{"formula": "AlBP₂", "sg": "R3m, No. 160", "case": "strained +3.6% in shear between [11̄00] and [0001]", "xc": "PBEsol on HSE06 bands+SOC", "remark": "doubtful", "μ_n (directional avg., T = 300 K) [cm2/V·s]": 635.7, "μ_p at room temperature (isotropic average) [cm2/V·s]": 326.0}
{"formula": "RuSbTa", "sg": "F4̄3m, No. 216", "xc": "PBEsol on HSE06 bands+SOC", "μ_n (directional avg., T = 300 K) [cm2/V·s]": 372.5, "μ_p at room temperature (isotropic average) [cm2/V·s]": 117.1}
{"formula": "silicon monophosphide", "sg": "R3m, No. 160", "xc": "PBEsol on HSE06 bands+SOC", "remark": "doubtful", "μ_n (directional avg., T = 300 K) [cm2/V·s]": 365.7, "basal-plane electron mobility at room temperature [cm2/V·s]": 459.7, "electron mobility (∥ c, 300 K) [cm2/V·s]": 177.7, "μ_p at room temperature (isotropic average) [cm2/V·s]": 368.9, "hole mobility parallel to c at room temperature [cm2/V·s]": 876.6}
{"formula": "β-beryllium monoxide", "case": "(001) plane strained biaxially by +2.4%", "xc": "PBEsol on HSE06 bands+SOC", "μ_n (directional avg., T = 300 K) [cm2/V·s]": 408.7, "electron mobility at room temperature averaged over directions in the strained plane [cm2/V·s]": 397.4, "μ_n (300 K, normal to strain plane) [cm2/V·s]": 431.2}
{"formula": "Al₂GaInN₄", "sg": "C2/m, No. 12", "case": "at 7.5 gigapascals", "xc": "PBEsol on HSE06 bands+SOC", "μ_n (directional avg., T = 300 K) [cm2/V·s]": 341.5}
{"formula": "ordered Ga₀.₅Al₀.₅N", "sg": "P3m1, No. 156", "case": "(101̄0) plane strained biaxially by -2.4%", "lab value": "Ga0.5Al0.5N (alloy, P63mc): electron mobility 33.6 cm²/(V s) (film, doped, 1.4e+18 carriers per cm³, 295 K, Hall mobility, van der Pauw Hall effect); Ga0.5Al0.5N (alloy, wurtzite, P63mc): hole mobility 2.7 cm²/(V s) (film, 2.2e+17 carriers per cm³, p-type, Mg-doped, on AlN/sapphire template)", "xc": "PBEsol on HSE06 bands+SOC", "μ_n (directional avg., T = 300 K) [cm2/V·s]": 966.2, "electron mobility at room temperature averaged over directions in the strained plane [cm2/V·s]": 873.9, "μ_n (300 K, normal to strain plane) [cm2/V·s]": 1151, "μ_p at room temperature (isotropic average) [cm2/V·s]": 72.18, "μ_h (strain-plane average, 300 K) [cm2/V·s]": 89.02, "component of the hole mobility tensor normal to the strained plane at room temperature [cm2/V·s]": 38.49}
{"formula": "InGaN2", "sg": "R3m", "case": "+1% biaxial strain in the (0001) plane", "xc": "PBEsol on HSE06 bands+SOC", "μ_n (directional avg., T = 300 K) [cm2/V·s]": 3105, "electron mobility at room temperature averaged over directions in the strained plane [cm2/V·s]": 3108, "μ_n (300 K, normal to strain plane) [cm2/V·s]": 3099, "μ_p at room temperature (isotropic average) [cm2/V·s]": 87.63, "μ_h (strain-plane average, 300 K) [cm2/V·s]": 113.5, "component of the hole mobility tensor normal to the strained plane at room temperature [cm2/V·s]": 35.93}
{"formula": "chalcopyrite BeGeN₂", "xc": "PBEsol on HSE06 bands+SOC", "μ_n (directional avg., T = 300 K) [cm2/V·s]": 611.0, "basal-plane electron mobility at room temperature [cm2/V·s]": 560.3, "electron mobility (∥ c, 300 K) [cm2/V·s]": 712.5, "μ_p at room temperature (isotropic average) [cm2/V·s]": 120.0, "hole drift mobility μ_p (⊥ c, T = 300 K) [cm2/V·s]": 127.7}
{"formula": "Al2NP", "sg": "Pmn21", "xc": "PBEsol on HSE06 bands+SOC", "μ_n (directional avg., T = 300 K) [cm2/V·s]": 458.4, "electron mobility at room temperature averaged over directions in the strained plane [cm2/V·s]": 484.9, "μ_n (300 K, normal to strain plane) [cm2/V·s]": 405.5, "μ_p at room temperature (isotropic average) [cm2/V·s]": 104.4, "μ_h (strain-plane average, 300 K) [cm2/V·s]": 120.9, "component of the hole mobility tensor normal to the strained plane at room temperature [cm2/V·s]": 71.20}
{"formula": "zinc-blende SiGe", "sg": "F-43m", "case": "+1% biaxial strain in the (111) plane", "xc": "PBEsol on HSE06 bands+SOC", "μ_n (directional avg., T = 300 K) [cm2/V·s]": 789.6, "electron mobility at room temperature averaged over directions in the strained plane [cm2/V·s]": 849.1, "μ_n (300 K, normal to strain plane) [cm2/V·s]": 670.4, "μ_p at room temperature (isotropic average) [cm2/V·s]": 2691, "μ_h (strain-plane average, 300 K) [cm2/V·s]": 1139, "component of the hole mobility tensor normal to the strained plane at room temperature [cm2/V·s]": 5797}
{"formula": "AlLiPtTi", "sg": "F4̄3m, No. 216", "xc": "PBEsol on HSE06 bands+SOC", "μ_n (directional avg., T = 300 K) [cm2/V·s]": 61.30, "μ_p at room temperature (isotropic average) [cm2/V·s]": 20.52}
{"formula": "Al3AsSb2", "sg": "I-4m2", "case": "-2.4% biaxial strain in the (001) plane", "xc": "PBEsol on HSE06 bands+SOC", "μ_n (directional avg., T = 300 K) [cm2/V·s]": 405.1, "electron mobility at room temperature averaged over directions in the strained plane [cm2/V·s]": 347.5, "μ_n (300 K, normal to strain plane) [cm2/V·s]": 520.4, "μ_p at room temperature (isotropic average) [cm2/V·s]": 1182, "μ_h (strain-plane average, 300 K) [cm2/V·s]": 1393, "component of the hole mobility tensor normal to the strained plane at room temperature [cm2/V·s]": 758.8}
{"formula": "BeHgS2", "sg": "P-4m2", "case": "-2.25% uniaxial strain along [001]", "xc": "PBEsol on HSE06 bands+SOC", "remark": "doubtful", "μ_n (directional avg., T = 300 K) [cm2/V·s]": 211.3, "μ_e along the stress axis at room temperature [cm2/V·s]": 225.1, "mean electron mobility transverse to the applied stress at room temperature [cm2/V·s]": 204.4, "μ_p at room temperature (isotropic average) [cm2/V·s]": 34.79, "μ_p (∥ stress, 300 K) [cm2/V·s]": 42.67, "average hole mobility perpendicular to the stress at room temperature [cm2/V·s]": 30.85}
{"formula": "GeSi7", "sg": "P-4m2", "xc": "PBEsol on HSE06 bands+SOC", "μ_n (directional avg., T = 300 K) [cm2/V·s]": 853.0, "basal-plane electron mobility at room temperature [cm2/V·s]": 958.2, "electron mobility (∥ c, 300 K) [cm2/V·s]": 642.6, "μ_e along the stress axis at room temperature [cm2/V·s]": 642.6, "mean electron mobility transverse to the applied stress at room temperature [cm2/V·s]": 958.2, "μ_p at room temperature (isotropic average) [cm2/V·s]": 763.3}
{"formula": "CaGeTe₂", "sg": "R3̄m, No. 166", "xc": "PBEsol on HSE06 bands+SOC", "μ_n (directional avg., T = 300 K) [cm2/V·s]": 96.61, "basal-plane electron mobility at room temperature [cm2/V·s]": 127.1, "electron mobility (∥ c, 300 K) [cm2/V·s]": 35.56, "μ_p at room temperature (isotropic average) [cm2/V·s]": 20.88, "hole drift mobility μ_p (⊥ c, T = 300 K) [cm2/V·s]": 24.36, "hole mobility parallel to c at room temperature [cm2/V·s]": 13.92}
{"formula": "YPtSb", "sg": "F-43m", "case": "-1.5% uniaxial strain along [111]", "lab value": "YPtSb (F-43m): hole mobility 164 cm²/(V s) (polycrystal, 92.4% dense, 1.8e+19 carriers per cm³, 300 K, Hall mobility, van der Pauw Hall effect)", "xc": "PBEsol on HSE06 bands+SOC", "μ_n (directional avg., T = 300 K) [cm2/V·s]": 507.6, "μ_e along the stress axis at room temperature [cm2/V·s]": 431.5, "mean electron mobility transverse to the applied stress at room temperature [cm2/V·s]": 545.6, "μ_p at room temperature (isotropic average) [cm2/V·s]": 3051, "μ_p (∥ stress, 300 K) [cm2/V·s]": 4907, "average hole mobility perpendicular to the stress at room temperature [cm2/V·s]": 2122}
{"formula": "magnesium germanium nitride", "sg": "R3m, No. 160", "case": "(101̄0) plane strained biaxially by +3%", "xc": "PBEsol on HSE06 bands+SOC", "μ_n (directional avg., T = 300 K) [cm2/V·s]": 679.7, "electron mobility at room temperature averaged over directions in the strained plane [cm2/V·s]": 665.3, "μ_n (300 K, normal to strain plane) [cm2/V·s]": 708.6, "μ_p at room temperature (isotropic average) [cm2/V·s]": 15.45, "μ_h (strain-plane average, 300 K) [cm2/V·s]": 4.481, "component of the hole mobility tensor normal to the strained plane at room temperature [cm2/V·s]": 37.40}
{"formula": "AlB₃N₄", "sg": "P4̄3m, No. 215", "case": "uniaxial strain ε = -0.5% along [110]", "xc": "PBEsol on HSE06 bands+SOC", "μ_n (directional avg., T = 300 K) [cm2/V·s]": 779.8, "μ_e along the stress axis at room temperature [cm2/V·s]": 656.2, "mean electron mobility transverse to the applied stress at room temperature [cm2/V·s]": 841.6, "μ_p at room temperature (isotropic average) [cm2/V·s]": 166.1, "μ_p (∥ stress, 300 K) [cm2/V·s]": 239.1, "average hole mobility perpendicular to the stress at room temperature [cm2/V·s]": 129.5}
{"formula": "AlInN₄Sc₂", "sg": "P3m1, No. 156", "xc": "PBEsol on HSE06 bands+SOC", "μ_n (directional avg., T = 300 K) [cm2/V·s]": 435.5, "basal-plane electron mobility at room temperature [cm2/V·s]": 538.8, "electron mobility (∥ c, 300 K) [cm2/V·s]": 229.0, "μ_p at room temperature (isotropic average) [cm2/V·s]": 20.86, "hole drift mobility μ_p (⊥ c, T = 300 K) [cm2/V·s]": 31.29, "hole mobility parallel to c at room temperature [cm2/V·s]": 0.004}
{"formula": "OSZn₂", "sg": "I4̄2d, No. 122", "case": "(100) plane strained biaxially by -2.4%", "xc": "PBEsol on HSE06 bands+SOC", "μ_n (directional avg., T = 300 K) [cm2/V·s]": 399.2, "electron mobility at room temperature averaged over directions in the strained plane [cm2/V·s]": 402.4, "μ_n (300 K, normal to strain plane) [cm2/V·s]": 392.8, "μ_p at room temperature (isotropic average) [cm2/V·s]": 22.16, "μ_h (strain-plane average, 300 K) [cm2/V·s]": 27.53, "component of the hole mobility tensor normal to the strained plane at room temperature [cm2/V·s]": 11.42}
{"formula": "AsMg₂Na₂Sb", "sg": "P4mm, No. 99", "xc": "PBEsol on HSE06 bands+SOC", "μ_n (directional avg., T = 300 K) [cm2/V·s]": 244.0, "basal-plane electron mobility at room temperature [cm2/V·s]": 257.6, "electron mobility (∥ c, 300 K) [cm2/V·s]": 216.9, "μ_p at room temperature (isotropic average) [cm2/V·s]": 52.80, "hole drift mobility μ_p (⊥ c, T = 300 K) [cm2/V·s]": 68.89, "hole mobility parallel to c at room temperature [cm2/V·s]": 20.61}
{"formula": "Na₅PS", "sg": "P4/mmm, No. 123", "xc": "PBEsol on HSE06 bands+SOC", "μ_n (directional avg., T = 300 K) [cm2/V·s]": 188.2, "basal-plane electron mobility at room temperature [cm2/V·s]": 192.6, "electron mobility (∥ c, 300 K) [cm2/V·s]": 179.3}
{"formula": "KLiTe", "sg": "P-6m2", "xc": "PBEsol on HSE06 bands+SOC", "μ_n (directional avg., T = 300 K) [cm2/V·s]": 84.99, "basal-plane electron mobility at room temperature [cm2/V·s]": 79.34, "electron mobility (∥ c, 300 K) [cm2/V·s]": 96.28}
{"formula": "aluminium nitride", "sg": "Fm3̄m, No. 225", "lab value": "AlN (P63mc): electron mobility 426 cm²/(V s); AlN (wurtzite, P63mc): hole mobility 14 cm²/(V s) (highest value)", "xc": "PBEsol on HSE06 bands+SOC", "μ_n (directional avg., T = 300 K) [cm2/V·s]": 807.9, "electron mobility at room temperature averaged over directions in the strained plane [cm2/V·s]": 807.9, "μ_n (300 K, normal to strain plane) [cm2/V·s]": 807.9, "μ_p at room temperature (isotropic average) [cm2/V·s]": 70.22, "μ_h (strain-plane average, 300 K) [cm2/V·s]": 70.22, "component of the hole mobility tensor normal to the strained plane at room temperature [cm2/V·s]": 70.22}